DFT results

Task: estimate the B3PW91 result for orthorhombic LaYO3 in #62.
Answer: calculated energy band gap 6.58 eV

Task: estimate the r2SCAN+rVV10 result for Mn4GeS8 (001) in #216 (film thickness 13.9 Å).
Answer: calculated energy band gap 0.00 eV

Task: estimate the HSE result for Co3Ga2Al in P4/mmm.
Answer: calculated energy band gap 0.00 eV

Task: estimate the mBEEF result for K3RbAl4As4O2 in P1.
Answer: calculated energy band gap 2.46 eV

Q: What does LDA+U give for LaTi2O6 in #121?
A: The calculated energy band gap is 0.00 eV.

Task: estimate the HSE result for a 2D slab of Co3NiO8 in #166 (thickness of 2 layers) (remark: doubtful).
Answer: calculated energy band gap 2.48 eV

Q: What does HSE give for Sr2CdSb2 (010) in #36 (film thickness 8.8 Å)?
A: The calculated energy band gap is 1.12 eV.

Task: estimate the GGA-PBEsol result for Ta8Cr (110) in #139 (film thickness 13.8 Å).
Answer: calculated energy band gap 0.00 eV

Q: What does HSEsol give for Li4ZnN2 (11-20) in #166 (film thickness 9.0 Å)?
A: The calculated energy band gap is 2.20 eV.

Task: estimate the rVV10 result for a 2D slab of P2S3 in #31 (thickness of 2 layers).
Answer: calculated energy band gap 2.26 eV

Task: estimate the HSE result for Au5Cu (110) in #123 (film thickness 8.1 Å).
Answer: calculated energy band gap 0.00 eV

Task: estimate the r²SCAN result for ordered Ba0.5Ca0.5As (11-20) in #187 (film thickness 9.5 Å).
Answer: calculated energy band gap 0.00 eV

Q: What does HSE give for Y2Sc5N7 (001) in #12 (film thickness 14.3 Å)?
A: The calculated energy band gap is 1.25 eV.

Q: What does HSEsol give for UHg2 in #191?
A: The calculated energy band gap is 0.00 eV.

Q: What does r²SCAN give for In10Sn4Bi (100) in #87 (film thickness 11.2 Å)?
A: The calculated energy band gap is 0.00 eV.

Q: What does HISS give for TiNi3Zn2 in #164?
A: The calculated energy band gap is 0.00 eV.

Task: estimate the HSE result for Sb2InSe4Cl in P-1.
Answer: calculated energy band gap 1.61 eV

Task: estimate the HSE12 result for LaYBC2 (100) in #107 (film thickness 7.5 Å).
Answer: calculated energy band gap 0.20 eV

Task: estimate the HSEsol result for a 2D slab of SnP2O6F2 in #147 (thickness of 2 layers).
Answer: calculated energy band gap 6.66 eV

Q: What does GGA-PBEsol give for In3Al2N3P2 (010) in #8 (film thickness 5.4 Å)?
A: The calculated energy band gap is 0.56 eV.

Q: What does GGA-PBEsol give for Sc5AgSe6S2 in #160?
A: The calculated energy band gap is 1.12 eV.

Q: What does sX-LDA give for the (010) surface of MgZn2S3 in Imm2 (17.4 Å film)?
A: The calculated energy band gap is 3.36 eV.

Experimentally, InAs0.6Sb0.4 (random alloy without CuPt ordering, F-43m) has a band gap of 0.12 eV (film, 13 K, photoluminescence).
Task: estimate the HISS+SOC result for ordered InAs0.6Sb0.4 in #12.
Answer: calculated energy band gap 0.00 eV

Task: estimate the HSE result for a (101) film of La3Ti2N6 (about 8 Å thick (on the ordered crystal's own axes), with V for the outermost Ti).
Answer: calculated energy band gap 1.54 eV

Task: estimate the r²SCAN result for ZrRuPdGa (100) in #119 (film thickness 6.3 Å).
Answer: calculated energy band gap 0.00 eV

Q: What does r2SCAN+rVV10 give for Ni6Zn2N (111) in #225 (film thickness 16.6 Å)?
A: The calculated energy band gap is 0.00 eV.

Task: estimate the HISS result for MnFe7 in #139.
Answer: calculated energy band gap 0.00 eV

Task: estimate the DFT-LDA result for ordered CdS0.2Te0.8 in #8 (remark: doubtful: the gap is so narrow that the bands may be crossed or inverted).
Answer: calculated energy band gap 0.08 eV

Task: estimate the GGA-PBEsol result for BaGa2Si2 in #63.
Answer: calculated energy band gap 0.00 eV

Q: What does HSE12+SOC give for the (11-20) surface of Ni2AuSn2 in P3m1 (6.4 Å film)?
A: The calculated energy band gap is 0.00 eV.

When bulk TiTe2 (P-3m1) is measured, the band gap is 0 eV (metallic, no gap).
Task: estimate the GGA-PBEsol result for a 2D slab of 1T-TiTe2 (thickness of 3 layers).
Answer: calculated energy band gap 0.00 eV

Q: What does DFT-LDA give for ordered In0.5Ga0.5O (10-10) in #166 (film thickness 4.3 Å)?
A: The calculated energy band gap is 0.00 eV.